First-principles data

Hf2Pd3AgIn2 in P-4m2
functional: r2SCAN
mean atomic volume: 17.9 Å^3/atom

InO$_{8}$Sb$_{2}$Y in No. 13
functional: HSE06
mean atomic volume: 12.3 Å^3/atom

L12 Ir$_{3}$Sc
functional: r2SCAN
mean atomic volume: 15.0 Å^3/atom

AlN in Fm-3m
functional: r2SCAN
mean atomic volume: 8.2 Å^3/atom
experiment: AlN (P63mc): volume 10.43 Å³/atom (diffraction)

BiN$_{2}$SbTh$_{2}$ in No. 49
functional: r2SCAN
mean atomic volume: 24.2 Å^3/atom

Ge$_{2}$LuNi$_{2}$ in No. 139
functional: r2SCAN
mean atomic volume: 15.4 Å^3/atom

tetragonal germanium monoarsenide
functional: r2SCAN
mean atomic volume: 20.4 Å^3/atom

K$_{4}$Se$_{4}$Ti in No. 62
functional: r2SCAN+rVV10
mean atomic volume: 32.3 Å^3/atom

BiCaLi in No. 62
functional: HSE06+D3
mean atomic volume: 23.8 Å^3/atom

As$_{2}$LaPd in No. 129
functional: r2SCAN
mean atomic volume: 21.9 Å^3/atom

MgPd2Al2 in P-3m1
functional: r2SCAN
mean atomic volume: 16.7 Å^3/atom

yttrium monochloride in No. 194
functional: r2SCAN
mean atomic volume: 22.2 Å^3/atom